DFT results

Crystal; Symmetry; System; Functional; Remark; Result; expt.
CsRbWO4; P-3m1; -; r²SCAN; -; volume 23.4 Å³/atom; -
cubic AuCa2Ge; Fm-3m; -; r²SCAN; -; net moment 0.00 μB/atom; -
tetragonal TlLiSe; P4/nmm; -; HSE06; -; energy of formation -0.86 eV/atom; -
tetragonal Sn2Pb5Sr; I4/mmm; -; PBEsol; -; energy of formation -0.17 eV/atom; -
orthorhombic BiKSe2; Fdd2; -; HSE06; -; theoretical band gap 2.12 eV; BiKSe2 (R-3m): band gap = 1.09 eV (powder, diffuse reflectance)
hexagonal CoTa3Hf3Te2; P-62m; -; r²SCAN+rVV10; -; "spin polarisation of the current, negative for the minority spin 0.0 %; root-mean-square Fermi velocity 2.60 10⁵ m/s; lowest plasma frequency of any direction 2.19 eV; resistivity times mean free path 19.1 10⁻¹⁶ Ω m²; resistivity times mean free path, along the best axis 12.2 10⁻¹⁶ Ω m²; resistivity times mean free path, along the worst axis 26.6 10⁻¹⁶ Ω m²"; -
trigonal HgThAsP; P3m1; -; HSE06; -; net moment 0.00 μB/atom; -
cubic PaBiRb2O6; Fm-3m; -; r²SCAN+rVV10; -; volume 15.7 Å³/atom; -
orthorhombic TiMg2S4; Cmmm; -; HSE06; -; energy of formation -1.51 eV/atom; -
rhombohedral WMn3O6; R3; -; r²SCAN+U; -; volume 11.5 Å³/atom; WMn3O6 (R-3): volume = 11.96 Å³/atom (diffraction)
LaCuTeS; P21/c; -; r²SCAN; -; "density-of-states mass of the electrons 0.63 mₑ; electron mass in the lightest direction 0.23 mₑ; electron mass in the heaviest direction 2.22 mₑ; electrons' distance to the next band at their edge 1.22 eV; density-of-states mass of the holes 0.82 mₑ; hole mass in the lightest direction 0.49 mₑ"; -
tetragonal PtPdLi2H2; P4/mmm; -; r²SCAN; -; phonon-limited resistivity at 300 K along the best direction 2.32 μΩ cm; -
alpha-PbCsBr3; -; -; r²SCAN+rVV10; -; energy of formation -1.46 eV/atom; -
monoclinic NOClF4; Cm; -; r²SCAN+D4; -; "field gradient Vzz at Cl -75.75 10²¹ V/m²; asymmetry η of the gradient at Cl 0.02; quadrupole resonance frequency of ³⁵Cl 74.82 MHz; quadrupole coupling of ³⁵Cl 149.64 MHz"; -
hexagonal Na3Sb; -; -; HSE06; -; theoretical least direct gap 1.04 eV; band gap = 1.1 eV (hexagonal, Na3As type, n-type)
cubic ordered NaI0.25Br0.75; Pm-3m; -; r²SCAN; -; volume 28.4 Å³/atom; -
cubic IrMo6Si; Pm-3; compare: mixture; RPBE against the same mixture; -; energy in RPBE above the mixture of its competing phases 22 meV per atom; -
monoclinic MgGeI4; P21/m; -; r²SCAN+rVV10; -; mean electron mass 0.61 m_e; -
K2LuZn3Ge3; P3m1; -; r²SCAN; -; volume 24.6 Å³/atom; -
rhombohedral Pt3Mg2O8; R-3m; -; G₀W₀@r²SCAN; -; "least direct gap by G0W0 from r2SCAN 3.65 eV; excess of the least direct gap over the band gap by G0W0 from r2SCAN 0.10 eV"; -
orthorhombic IrLuP; Pnma; -; r²SCAN, from the optical spectrum; -; plasma energy of the free electrons 3.00 eV; -
cubic NiMgH3; Pm-3m; at: R; r²SCAN, harmonic; -; lowest phonon at R (negative if imaginary) by r2SCAN -200 cm⁻¹; -
trigonal YSbBr6; P312; -; HSE06+D3; -; volume 32.6 Å³/atom; -
trigonal Re2TlLiO8; P-3; -; r²SCAN, of the electrons alone, at long wavelengths; -; "birefringence 0.075; refractive index 1.764"; -
cubic PbBr2; Fm-3m; -; r²SCAN; -; "density-of-states mass of the electrons 1.56 mₑ; electron mass in the lightest direction 0.41 mₑ; electron mass in the heaviest direction 0.41 mₑ; electrons' distance to the next band at their edge 1.55 eV; density-of-states mass of the holes 5.29 mₑ; hole mass in the lightest direction 1.14 mₑ"; -
tetragonal BeI2Cl4; P-4; -; rev-vdW-DF2; -; net moment 0.00 μB/atom; -
orthorhombic ZrCuCsSe3; Cmcm; -; r²SCAN+rVV10; without LO-TO splitting; top optical phonon 232 cm-1; -
orthorhombic MoVCsO6; Ima2; -; r²SCAN; -; volume 14.8 Å³/atom; -
orthorhombic Al2GaN3; Cmc21; -; HSE06; -; net moment 0.00 μB/atom; -
cubic NiLi2Sb; F-43m; -; r²SCAN; -; energy of formation -0.47 eV/atom; -
cubic N2H8Te; Fm-3m; -; the Bethe-Salpeter equation (on r²SCAN's bands); -; "binding energy of the lowest singlet exciton by the Bethe-Salpeter equation 0.592 eV; height of the first bright exciton above the lowest singlet 0.000 meV; total oscillator strength of the first bright exciton 5.02 per nm³"; -
ThPtSi; I41md; -; r²SCAN; -; volume 21.4 Å³/atom; -